Simulation summary

Co₂Si₃ (P-3m1) / r²SCAN / crystallographic density Dx: 5.805 g/cm³ / mean nearest-neighbour (NN) spacing: 2.264 Å / lattice parameter a: 3.804 Å / cell length c: 4.614 Å / average distance from the Si site to its first coordination shell: 2.473 Å
HgZnTe2 (P3m1) / PBEsol / V/N: 31 A^3/atom
Cu₂ZnIn₂Se₅ (Cm) / r²SCAN / mean bond length between the Zn site and its 4 nearest neighbours: 2.474 Å
silver disilicate (P2/c) / GW (G0W0 from PBEsol) / n(589 nm): 2.462 / n(193 nm): 2.012 / optical extinction coefficient at a wavelength of 193 nm: 0.839
MnGaSbS (R3m) / HSE06 (remark: not the ground state) / crystallographic density Dx: 4.436 g/cm³ / mean nearest-neighbour (NN) spacing: 2.470 Å / lattice parameter a: 4.214 Å / cell length c: 20.34 Å / mean bond length between the Mn site and its 4 nearest neighbours: 2.593 Å
KSrAs (P4/nmm), constrained to the KSrSb lattice / HSE06 / calculated minimum vertical band gap: 1.200 eV / hole effective mass mh* harmonically averaged over directions: 1.194 m₀ / median of the optical transition energies: 3.682 eV
NpMn₂Si₂ (P4/mmm) / PBEsol+SOC / magnetization M: 0.7 Bohr magnetons per atom
RuIrO4 (Pmn21) / SCAN / density of electronic states g(E) within roughly 0.4 eV on either side of the Fermi level: 0.461 states/eV per atom
Co₆Al (R-3), under an applied pressure of 1.5 GPa / PBEsol / density of electronic states g(E) within roughly 0.2 eV on either side of the Fermi level: 1.399 states/eV per atom / spin polarization near the Fermi level: -70.50 % / largest local magnetic moment (spin contribution): 1.533 Bohr magnetons
BaMnSb₂ (P4/nmm) / PET-OMat-S (machine-learned potential) (remark: without LO-TO splitting) / highest-frequency Γ mode without LO–TO splitting: 200 cm⁻¹
LiCu₃ (Pm-3m) / rev-vdW-DF2 / V/N: 12 A^3/atom
C2F4 (P21/c) / HSE06+D3 / V/N: 13 A^3/atom
P₄Te₃ (R-3m) / PBEsol (remark: doubtful: it relaxed to a cell whose proportions differ from the given one's by over 8%) / V/N: 22 A^3/atom
TaVN₂ (P-3m1) / MACE-MPA-0 (machine-learned potential) / V/N: 10 A^3/atom
C₁₆H₁₁BrO (P2₁/c), under an applied pressure of 1 GPa / DD-r²SCANH / calculated band-gap energy: 3.6 eV
FePt₃ (I4/mmm) / HSE06 (remark: doubtful: it includes the strain energy of another functional's geometry) / enthalpy of formation: -0.4 eV atom⁻¹; vs expt.: FePt3 (Pm-3m): formation enthalpy -82.6 kJ/mol (give or take 0.024)
monoclinic disilver carbonate, [100] axis strained uniaxially by -1.5% / HSE06 / calculated band-gap energy: 1.9 eV; vs expt.: unstrained Ag2CO3 (monoclinic, P21/m): band gap 2.5 eV
Sc2CoCGe (C2/m) / LDA / density of electronic states g(E) within roughly 0.2 eV on either side of the Fermi level: 0.590 states/eV per atom
CaMo2O4 (I41/amd) / r²SCAN0 / largest local magnetic moment (spin contribution): 2.306 Bohr magnetons
BaFeNiP2 (F222) / optB88-vdW / magnetization M: 0.0 Bohr magnetons per atom
W2Mo2Se3Te5 (P3m1) / HSE06@PBE / calculated minimum vertical band gap: 1.204 eV
C₂I₄O₂Pt₂ (C2/c) / optB88-vdW / V/N: 29 A^3/atom
Ta₂MoS₄Se₂ (P3m1) / r²SCAN+D3(BJ) / enthalpy of formation: -1.1 eV atom⁻¹
VCoSb (F-43m), spins up-up-down-down / HSE06 / largest local magnetic moment (spin contribution): 1.738 Bohr magnetons
ZrOs₂Sn (Fm-3m) / HSE06 / calculated minimum vertical band gap: 1.204 eV
TcPt3O6 (Cmmm), +3% biaxial strain in the (010) plane / r²SCAN / distance from oxygen to the furthest atom in its first coordination sphere: 2.579 Å / out-of-plane strain normal to (010): -2.438 %
NbMoRuIr (F-43m) / PET-OMat-S (machine-learned potential) / lowest ω_opt(Γ) (< 0 if imaginary): -53.00 cm⁻¹
RuCu₃Al₈ (C222) / MACE-MPA-0 (machine-learned potential) (remark: without LO-TO splitting) / highest-frequency Γ mode without LO–TO splitting: 344 cm⁻¹
Ti2SSe3 (Pmm2) / rVV10 / V/N: 22 A^3/atom
Ti₄RuFe₃ (I4/mmm), -2.25% (001) biaxial strain / r²SCAN / V/N: 13 A^3/atom
MnP-type molybdenum monoarsenide (Pnma), +1% (001) biaxial strain / PBEsol / V/N: 16 A^3/atom
α-tellurium(IV) oxide (P4₁2₁2), +3% (001) biaxial strain / PBEsol / calculated band-gap energy: 2.7 eV; vs expt.: unstrained TeO2 (α, P41212): optical gap 3.75 eV